Computed values

We ran Boltzmann equation in r2SCAN+rVV10 on tetragonal CHB (space group No. 129) (temperature: 300) and found that its direction-averaged lattice thermal conductivity κ<sub>L</sub> at 300 K from dispersion-corrected r2SCAN is 149.4 W/m·K, its mean ratio of phonon line width to phonon frequency at 300 K (DFT-BTE, r2SCAN) is 0.71 % and its proportion of κ<sub>L</sub> due to wave-like phonon tunnelling at 300 K (Boltzmann equation, r2SCAN) is 0.24 %.
We ran Boltzmann equation in r2SCAN+rVV10 on rhombohedral Ga<sub>3</sub>AsS<sub>3</sub> (space group No. 160) (temperature: 300) and found that its direction-averaged lattice thermal conductivity κ<sub>L</sub> at 300 K from dispersion-corrected r2SCAN is 14.0 W/m·K, its lattice thermal conductivity along the least conductive direction at 300 K (BTE, r2SCAN) is 13.46 W/m·K, its κ<sub>ph</sub> anisotropy ratio (max/min, 300 K, r2SCAN-BTE) is 1.12, its mean ratio of phonon line width to phonon frequency at 300 K (DFT-BTE, r2SCAN) is 0.68 % and its proportion of κ<sub>L</sub> due to wave-like phonon tunnelling at 300 K (Boltzmann equation, r2SCAN) is 0.87 %.
When BP (space group P63mc) (temperature: 300) is calculated with Boltzmann equation in r2SCAN+rVV10, the direction-averaged lattice thermal conductivity κ<sub>L</sub> at 300 K from dispersion-corrected r2SCAN is 372.9 W/m·K, the lattice thermal conductivity along the least conductive direction at 300 K (BTE, r2SCAN) is 310.52 W/m·K, the κ<sub>ph</sub> anisotropy ratio (max/min, 300 K, r2SCAN-BTE) is 1.30, the mean ratio of phonon line width to phonon frequency at 300 K (DFT-BTE, r2SCAN) is 0.15 % and the proportion of κ<sub>L</sub> due to wave-like phonon tunnelling at 300 K (Boltzmann equation, r2SCAN) is 0.04 %. In experiments on BP (F-43m), the thermal conductivity is 350 W/(m K) (300 K).
We ran Boltzmann equation in r2SCAN+rVV10 on tetragonal zinc tin nitride (space group No. 115) (temperature: 300) and found that its direction-averaged lattice thermal conductivity κ<sub>L</sub> at 300 K from dispersion-corrected r2SCAN is 66.2 W/m·K, its lattice thermal conductivity along the least conductive direction at 300 K (BTE, r2SCAN) is 57.46 W/m·K, its κ<sub>ph</sub> anisotropy ratio (max/min, 300 K, r2SCAN-BTE) is 1.23, its mean ratio of phonon line width to phonon frequency at 300 K (DFT-BTE, r2SCAN) is 0.34 % and its proportion of κ<sub>L</sub> due to wave-like phonon tunnelling at 300 K (Boltzmann equation, r2SCAN) is 0.12 %.